DFT results

## Al2 Ga1 In1 O6 (space group Cm), +4.5% biaxial strain in the (100) plane, other dimensions held
PBEsol results
calculated band gap: 2.11 eV

## cubic calcium titanium oxide (CaTiO<sub>3</sub>) (space group Pm-3m, no. 221)
PBEsol0 results
calculated band gap: 3.96 eV
measured: CaTiO3 (Pnma): band gap = 3.49 eV

## orthorhombic GaB<sub>3</sub>N<sub>2</sub>As<sub>2</sub> (space group Pmm2, no. 25)
PBE0@PBE results
calculated band gap: 1.57 eV

## orthorhombic scandium gallium oxide (ScGaO<sub>3</sub>) (space group Pnma, no. 62), +1.5% strain applied along the [001] axis
LDA (VWN) results
calculated band gap: 3.89 eV

## rhombohedral scandium indium nitride (ScInN<sub>2</sub>) (space group R-3m, no. 166), +1% (0001) biaxial strain
PBEsol results
calculated band gap: 1.05 eV

## MgGeN2 (space group P3m1), +1% biaxial strain in the (0001) plane
HSE06 results
calculated band gap: 1.32 eV
measured: MgGeN2 (Pna21): band gap = 4.28 eV (film, optical transmittance)

## trigonal titanium lead carbide (TiPb<sub>2</sub>C<sub>3</sub>) (space group P3m1, no. 156)
PBE results
calculated band gap: 0.00 eV

## rocksalt PbSe (space group Fm-3m, no. 225), at 1 GPa
GW (G0W0 from PBE) results
calculated band gap: 0.67 eV
measured: PbSe (cubic, Fm-3m) at ambient pressure: band gap = 0.27 eV (300 K)

## WSn2 (space group P6422), on the lattice of CrSn2
PBE results
calculated band gap: 0.00 eV

## monoclinic Bi<sub>3</sub>SbTe<sub>6</sub> (space group Pm, no. 6)
HSEsol results
calculated band gap: 0.48 eV

## BiSbSeTe<sub>2</sub>, atomically thin sheet
PBE results
calculated band gap: 0.70 eV

## monoclinic ZnC<sub>2</sub>Se<sub>2</sub> (space group Pc, no. 7), lattice fixed to that of CdC<sub>2</sub>Se<sub>2</sub>
RPBE results
remark: doubtful: the gap is so narrow that the bands may be crossed or inverted
calculated band gap: 0.14 eV

## tetragonal scandium gallium nitride (Sc<sub>2</sub>GaN<sub>3</sub>) (space group I4/mmm, no. 139)
WC results
calculated band gap: 0.28 eV

## SnGe (space group P63mc)
revPBE results
calculated band gap: 0.00 eV

## rhombohedral Ge<sub>3</sub>Si (space group R3m, no. 160)
HSE06 results
calculated band gap: 0.89 eV

## CdZnS2 (space group P63mc), +1% biaxial strain in the (10-10) plane
LDA results
calculated band gap: 1.34 eV

## orthorhombic Hf<sub>3</sub>P<sub>2</sub>Se<sub>2</sub>S (space group Amm2, no. 38), at 1.5 GPa
PBE results
calculated band gap: 0.00 eV

## Ga2CS (space group P3m1)
GW (G0W0 from PBE) results
calculated band gap: 1.91 eV

## tetragonal CuAsSe<sub>2</sub> (space group I-42d, no. 122)
PBE results
calculated band gap: 0.21 eV

## orthorhombic HfMoWTiO<sub>8</sub> (space group Pmmm, no. 47)
PBE results
calculated band gap: 0.00 eV

## tetragonal Zr<sub>2</sub>GeSiO<sub>8</sub> (space group I-4, no. 82)
HSE06@PBE results
calculated band gap: 6.21 eV

## monoclinic Os<sub>3</sub>NiSb<sub>3</sub>As<sub>5</sub> (space group Pm, no. 6), -2% (001) biaxial strain
optB88-vdW results
calculated band gap: 0.00 eV

## lead iodide (PbI<sub>2</sub>), atomically thin sheet
PBE0@PBE results
calculated band gap: 3.93 eV

## orthorhombic tungsten molybdenum selenide (W<sub>3</sub>MoSe<sub>8</sub>) (space group Pmm2, no. 25), -0.75% (010) biaxial strain
HSEsol results
calculated band gap: 1.30 eV

## tetragonal KAg<sub>2</sub>AsO<sub>4</sub> (space group I-42m, no. 121), +1.5% strain applied along the [110] axis
PBE results
calculated band gap: 0.16 eV

## tetragonal chromium copper carbide (Cr<sub>2</sub>Cu<sub>2</sub>C) (space group P4/mmm, no. 123)
PBE results
remark: not the ground state; doubtful
calculated band gap: 0.00 eV

## hexagonal yttrium indium gallium oxide (Y<sub>2</sub>InGaO<sub>6</sub>) (space group P-6m2, no. 187)
PBEsol results
calculated band gap: 2.09 eV

## Rb2TaNbO6 (space group P4/mmm), +1.8% shear strain between [110] and [001]
HSE06@PBE results
calculated band gap: 3.32 eV

## orthorhombic indium selenide (InSe) (space group Pnnm, no. 58)
PBEsol results
remark: doubtful
calculated band gap: 0.38 eV
measured: InSe (phase not stated): band gap = 1.27 eV (single crystal, n-type, long-wavelength photoresponse cut-off, photocurrent spectrum cut-off)

## tetragonal barium calcium tin hydride (Ba<sub>2</sub>CaSnH<sub>8</sub>) (space group P4mm, no. 99), lattice fixed to that of Ba<sub>2</sub>PbSnH<sub>8</sub>
PBE+D3 results
calculated band gap: 0.00 eV

## orthorhombic magnesium cadmium oxide (Mg<sub>4</sub>CdO<sub>5</sub>) (space group Immm, no. 71), at 2 GPa
PBEsol results
calculated band gap: 2.33 eV

## ThRh3 (space group Pm-3m)
r2SCAN+SOC results
calculated band gap: 0.00 eV
measured: band gap = 0 eV (AuCu3 type, metallic, no gap)